Computed values

- HfNiGe (F-43m): PBE K_0 143 GPa
- Ca1 P2 Zn2 (No. 164), -2% uniaxial strain parallel to [0001]: PBEsol lowest ω_opt(Γ) (< 0 if imaginary) 92.98 1/cm, isotropic average of the lattice thermal conductivity tensor at 300 K 7.490 W/(m·K), lattice thermal conductivity κ_⊥ (normal to c) at 300 K 8.421 W/(m·K), c-axis lattice thermal conductivity at 300 K 5.630 W/(m·K), average lattice thermal conductivity of the isotopically pure crystal at 300 K 7.751 W/(m·K); vs experimental value: unstrained Ca1 P2 Zn2 (P-3m1): thermal conductivity 3.3 W/(m K) (295 K, experimental lattice thermal conductivity)